First-principles data

formula & symmetry & system & method & remark & result & experiment \\
\hline
CdPb3Se3Te & #160 & - & PBEsol & without LO-TO splitting & top zone-centre optical mode 180 1/cm & - \\
ZrAg2Au & I4/mmm & - & r2SCAN & - & lowest ω_opt(Γ) (< 0 if imaginary) 99.29 1/cm & - \\
LiCd2GaS4 & #121 & +3% biaxial strain in the (001) plane, other dimensions held & r2SCAN & - & lowest ω_opt(Γ) (< 0 if imaginary) 66.35 1/cm & - \\
Ba2TiNbO6 & #225 & - & PBEsol & - & bulk modulus B 181 GPa & - \\
MgTiIrZn & F-43m & - & PBEsol & - & bulk modulus B 147 GPa & - \\
Zn3Cd2In2S8 & #22 & -1.2% biaxial strain in the (001) plane & r2SCAN+SOC & - & strain energy 1.462 meV atom⁻¹; direction-averaged in-plane stress σip (positive for tension) -0.855 GPa & - \\
Bi2O2Se & #139 & +3% biaxial strain in the (110) plane, other dimensions held & PBEsol & - & strain energy 17.91 meV atom⁻¹; direction-averaged in-plane stress σip (positive for tension) 5.106 GPa & - \\
BiAlO2S & #99 & - & LAK & - & average volume per atom 15.8 Å^3/atom & - \\
HBr phase III & - & at 1 GPa & r2SCAN+D3(BJ) & - & lowest ω_opt(Γ) (< 0 if imaginary) 56.17 1/cm & - \\
TaWMo2As4 & #38 & on the lattice of TaWMo2P4 & HSE06 & - & N(E) within ~0.2 eV of EF 0.260 states/eV per atom & - \\
Sr2CdC3N6 & C2/m & - & r2SCAN & - & average volume per atom 15.8 Å^3/atom & - \\
WMoS4 & #187 & -2% uniaxial strain along [11-20] & HSE06+D3(BJ) & - & computed lowest direct bandgap 2.031 eV & unstrained WMoS4 (alloy, P63/mmc): smallest direct gap = 1.85 eV (photoluminescence) \\
MgZnCd5Te7 & #8 & - & PBEsol & - & average bond length from Mg to its 4 closest atoms 2.777 Å; average bond length from Zn to its 4 closest atoms 2.658 Å & - \\
LaZnHfAs3 & #11 & - & HSE06 & - & computed VBM–CBM gap 0.00 eV & - \\
AuSbSe2 & #166 & - & PET-OMat-S (machine-learned potential) & without LO-TO splitting & top zone-centre optical mode 240 1/cm & - \\
InGa5As6 & #115 & - & r2SCAN+D4 & - & computed VBM–CBM gap 0.69 eV & - \\
AuGa2AlAs4 & #121 & - & r2SCAN+SOC & - & average volume per atom 23.1 Å^3/atom & - \\
Hf2CoN & #63 & -0.8% uniaxial strain along [010] & PET-MAD-S 1.6 (machine-learned potential) & - & average volume per atom 13.7 Å^3/atom & - \\
Sr2ScSbO6 & #12 & - & HSE06+BSE & - & refractive index n at 589 nm with electron-hole interaction 2.068 & - \\
MnCu4In & #216 & +1% uniaxial strain along [110] & SCAN+rVV10 & - & N(E) within ~0.2 eV of EF 0.312 states/eV per atom; electron spin polarization in an energy window around EF 28.11 %; highest spin magnetic moment among all atomic sites 4.163 μ_B & unstrained MnCu4In (P63mc): ordered moment = 4.5 μB (for Mn, at 22 K, by neutron diffraction) \\
Zr2AlC & #194 & on the lattice of Nb2AlC & HSE06 & - & lowest ω_opt(Γ) (< 0 if imaginary) 86.26 1/cm & - \\
Na2LaScSeS3 & #6 & +1% biaxial strain in the (010) plane & PBEsol & - & computed lowest direct bandgap 1.839 eV & - \\
In5SnBiSb2Te & #1 & - & MACE-MPA-0+D3(BJ) (machine-learned potential) & - & shear modulus (VRH average) 12.92 GPa; E_Hill 35.06 GPa; highest phonon frequency at q = 0 for the cell used in the calculation 188.4 1/cm; ΔE_mix vs. P1 In5SnSb3Te and P1 In5SnBi3Te 1.064 meV atom⁻¹; VRH Poisson's ratio 0.357; polycrystalline longitudinal elastic wave velocity vl 3.135 km/s & - \\
Sr2AuSb & #123 & - & GAM & - & bulk modulus B 30 GPa & - \\
Hf2AlN3 & Immm & - & HSE06 & - & computed VBM–CBM gap 0.00 eV & - \\
Sb2O3 & #43 & - & LDA & - & computed VBM–CBM gap 2.42 eV & Sb2O3 (senarmontite, Fd-3m): band gap = 4.2 eV \\
Ge5SSe3Te & #107 & - & r2SCAN+SOC & - & enthalpy of formation -0.10 eV atom⁻¹ & - \\
Mg2ScZn6 & #191 & - & BEEF-vdW & - & N(E) within ~0.2 eV of EF 0.514 states/eV per atom & - \\
moissanite-6H (SiC) & - & +2.4% biaxial strain in the (0001) plane, other dimensions held & MGGAC & - & computed VBM–CBM gap 2.68 eV & unstrained SiC (6H, P63mc): band gap = 2.9 eV (300 K, indirect) \\
LiCa2AgBr6 & #146 & - & PET-MAD-S 1.6 (machine-learned potential) & - & average volume per atom 28.8 Å^3/atom & - \\
AlRhH6 & R-3m & - & revTPSS & - & enthalpy of formation 0.36 eV atom⁻¹ & - \\
Y3Sc2AlN6 & #123 & - & optB88-vdW & - & average volume per atom 12.8 Å^3/atom & - \\